Simulation summary

Crystal & Symmetry & Theory & Remark & Result & measured \\
\hline
monoclinic Fe$_{3}$Pd$_{6}$Pt & P2$_{1}$/m & r2SCAN & - & ⟨V$_{Bader}$⟩(Fe) 10.8 Å^3; ⟨V$_{Bader}$⟩(Pd) 15.8 Å^3; ⟨V$_{Bader}$⟩(Pt) 17.1 Å^3 & - \\
tetragonal Al$_{2}$Au$_{2}$Ca & P4/nmm & r2SCAN & - & unscreened Drude plasma frequency ħω_p 5.28 eV; minimum Drude plasma frequency over polarization directions 3.10 eV; lowest plasmon frequency 8.54 eV; localized surface plasmon resonance quality factor −ε$_{1}$/ε$_{2}$ at 633 nm 0.99; solar absorptivity of the opaque material 27 %; visible light transmittance of a 10 nm film 31 % & - \\
monoclinic As$_{2}$Ca$_{2}$Ge & P2$_{1}$/c & r2SCAN & - & valence-band hole effective mass at an angle of 4° to the reciprocal axis c* 0.96 m_e; hole effective mass m$_{h}$* at 4° from [100] 2.1 m_e; b-axis hole effective mass 3.3 m_e & - \\
tetragonal Ge$_{3}$La$_{2}$Ni$_{4}$Rh & P$\bar{4}$m2 & r2SCAN & - & per-atom electron population of the occupied Rh(4d) states 8.4; occupied Rh 4d band center relative to the Fermi level -2.44 eV; per-atom electron population of the occupied Ge(4s) states 1.4; occupied Ge 4s band center relative to the Fermi level -9.04 eV; per-atom electron population of the occupied Ge(4p) states 3.1; occupied Ge 4p band center relative to the Fermi level -3.27 eV & - \\
Pr2NiO4 & Cmce & r2SCAN+U & - & hole effective mass along [100] 0.57 m_e; m*$_{h}$,∥c 0.91 m_e & - \\
orthorhombic Cs$_{2}$O$_{2}$ & Immm & r2SCAN+rVV10 & - & modulus of rigidity 6.4 GPa; E-modulus 17.8 GPa; Poisson's ratio 0.40; mass per unit volume 4.86 g/cc; K 28.4 GPa; universal anisotropy index A^U 11 & density = 4.74 g/cm³ (powder, X-ray density) \\
rhombohedral Au$_{8}$Ca$_{3}$Sb & R3m & r2SCAN & - & absorptive part of the interband relative permittivity at 3 eV 9.7; absorptive part of the interband relative permittivity at 5 eV 5.5 & - \\
C7H18Br2N4OPdS & P-1 & r2SCAN+rVV10 & - & splitting of the top two valence bands 0.00 eV & - \\
Y4NiIr3 & Pmmm & r2SCAN & - & Y 4d PDOS at E$_{F}$ (states/eV/Y atom) 0.28; Ni 3d PDOS at E$_{F}$ (states/eV/Ni atom) 0.61; Ir 5d PDOS at E$_{F}$ (states/eV/Ir atom) 0.32 & - \\
Pd7InBi2Sb2 & C2/m & r2SCAN & - & per-atom electron population of the occupied Pd(4d) states 9.3; occupied Pd 4d band center relative to the Fermi level -3.07 eV; per-atom electron population of the occupied In(5s) states 1.2; occupied In 5s band center relative to the Fermi level -5.96 eV; per-atom electron population of the occupied In(5p) states 2.0; occupied In 5p band center relative to the Fermi level -3.66 eV & - \\
trigonal FeMo$_{2}$O$_{8}$Tl & P$\bar{3}$m1 & r2SCAN+U & - & m*$_{DOS}$ (electrons) 6.1 m_e; effective DOS N$_{c}$ (T = 300 K) 3.8e+20 cm^-3; energy separation to the next conduction band of the same spin 0.09 eV; hole eff. mass 3.8 m_e; hole DOS effective mass 8.1 m_e; valence band effective density of states N$_{v}$ at 300 K 5.8e+20 cm^-3 & - \\
monoclinic As$_{2}$N$_{2}$NpPu$_{2}$ & C2/m & r2SCAN & - & net spin moment 1.57 Bohr magnetons per atom & - \\
tetragonal As$_{2}$CeNi$_{2}$ & P4/nmm & r2SCAN & One compound that might be among its lowest competing phases, Ce6Ni20As13 (from the Materials Project, space group P-6, with 39 atoms in its primitive cell), went uncalculated, so the energy above the hull may be too low & E_above_hull 0.0 meV atom⁻¹ & - \\
SmIrIn2 & Cmcm & r2SCAN & - & avg. Bader charge (Sm) 1.53 e; avg. Bader charge (Ir) -1.66 e; avg. Bader charge (In) 0.07 e & - \\
tetragonal O$_{2}$Sm$_{2}$Te & I4/mmm & r2SCAN & - & ⟨V$_{Bader}$⟩(Sm) 17.0 Å^3; ⟨V$_{Bader}$⟩(O) 13.2 Å^3; ⟨V$_{Bader}$⟩(Te) 41.7 Å^3 & - \\
NiRhPdPt & I-4m2 & r2SCAN & - & logarithmic derivative of the magnetic moment with respect to volume 1.04; K 224 GPa & - \\
monoclinic Ag$_{2}$F$_{2}$GeO$_{2}$ & C2/m & r2SCAN & - & m*$_{DOS}$ (electrons) 0.35 m_e; effective DOS N$_{c}$ (T = 300 K) 5.1e+18 cm^-3; CB1–CB2 separation 4.20 eV; hole eff. mass 4.3 m_e; hole DOS effective mass 13 m_e; valence band effective density of states N$_{v}$ at 300 K 1.2e+21 cm^-3 & - \\
orthorhombic Bi$_{2}$CaCdSr & Cmc2$_{1}$ & r2SCAN+rVV10 & - & minimum Cd–Bi interatomic distance 2.93 Å; minimum Ca–Bi interatomic distance 3.22 Å; minimum Sr–Bi interatomic distance 3.32 Å & - \\
monoclinic AuS & C2/c & r2SCAN & - & ratio of absorption cross-section to particle volume for a small sphere suspended in water at wavelengths of 400 to 700 nm 18 μm²/μm³; ratio of absorption cross-section to particle volume for a small sphere suspended in water at wavelengths of 700 to 1350 nm 2.3 μm²/μm³ & - \\
Rb3FeO3 & C2/m & r2SCAN+U & - & elastic stiffness C11 79.2 GPa; elastic stiffness C12 19.2 GPa; elastic stiffness C13 42.6 GPa; elastic stiffness C22 56.7 GPa; elastic stiffness C23 23.8 GPa; elastic stiffness C33 56.0 GPa & - \\
hexagonal AgGeSr & P$\bar{6}$m2 & r2SCAN & - & atomic volume 24.9 Å3/atom & - \\
monoclinic Ru$_{2}$Y$_{5}$ & C2/c & r2SCAN & - & avg. Bader charge (Y) 1.20 e; avg. Bader charge (Ru) -2.99 e & - \\
trigonal AtFrMnO$_{6}$ & P312 & HSE06 & - & magnitude of the largest Mn magnetic moment within atomic spheres 2.61 μ_B & - \\
tetragonal GaMg$_{5}$Zn & P4/mmm & r2SCAN & - & atomic volume 21.0 Å3/atom & - \\